At the DFT (PBEsol) level, the cobalt zinc telluride CoZnTe2 [P-4m2, #115] (+1.5% biaxial strain parallel to (001)) shows a volume of 25.7 Å³/atom.
According to PET-OMat-S (machine-learned potential), the tin lead silicide Sn3Pb3Si2 [Pmm2, #25] (remark: without LO-TO splitting) has a top optical phonon of 298 cm-1.
At the r2SCAN meta-GGA level, ordered Ge0.5Si0.5O2 [Imm2, #44] (remark: doubtful) shows a hole mass (harmonic mean over directions) of 2.169 m_e.
At the r2SCAN meta-GGA level, CaSO4 [F-43m] (-1% uniaxial strain along [111]) shows an energy relative to the unstrained cell of 0.182 meV/atom and a uniaxial stress, positive in tension of -0.237 GPa.
According to DFT (PBE), the tantalum titanium platinum silicide TaTi2PtSi4 [Pmmm, #47] has a volume of 15.1 Å³/atom.
At the PET-OMat-S (machine-learned potential) level, Ru2CoRh intermetallic [Pmm2, #25] (remark: not the ground state) shows a lowest optical phonon at the zone centre (negative if imaginary) of 120.0 cm⁻¹.
At the r2SCAN meta-GGA level, ordered Hf0.5Zr0.5GeO4 [I-4m2, #119] shows a mean electron mass of 0.52 m_e.
At the rev-vdW-DF2 level, FeCo3 intermetallic [P4/mmm, #123] (+2% biaxial strain parallel to (001)) shows a net moment of 1.81 μB/atom.
At the DFT (PBE) level, Cs2AgGaCl6 [P-3m1] (+1.6% uniaxial strain along [0001]) shows a lowest optical phonon at the zone centre (negative if imaginary) of 31.51 cm⁻¹.
According to PET-OMAD-S (machine-learned potential), LaCuOS [P4/nmm, #129] has a volume of 16.3 Å³/atom. In experiments on it, the volume is 17.00 Å³/atom (diffraction).
At the DFT (PBE) level, the sodium silver selenide NaAgSe [I4/mmm, #139] shows a volume of 32.5 Å³/atom.
According to PET-OMat-S (machine-learned potential), ordered Zr0.5Ti0.5N [R-3m, #166] (+2% biaxial (0001) strain at constant perpendicular cell length) has an energy relative to the unstrained cell of 14.53 meV/atom and a mean in-plane stress, positive in tension of 10.23 GPa.
According to DFT (PBEsol), Ag2Cu3Al3 intermetallic [C2/m, #12] (under 2 GPa pressure) has a density of states within about 0.2 eV of the Fermi level of 0.223 states/eV per atom.
At the SevenNet-0 (machine-learned potential) level, the strontium ruthenium iridium oxide Sr4RuIrO8 [C2/m, #12] (-3% biaxial strain parallel to (010)) shows an energy relative to the unstrained cell of 15.55 meV/atom and a mean in-plane stress, positive in tension of -6.083 GPa.
At the PET-MAD-S 1.6 (machine-learned potential) level, the lead zinc selenide PbZnSe2 [R3m, #160] shows a volume of 29.9 Å³/atom.
According to DFT (PBEsol), the indium gallium antimonide In5GaSb6 [Pm, #6] (+2.4% strain applied along the [010] axis) has a volume of 34.0 Å³/atom.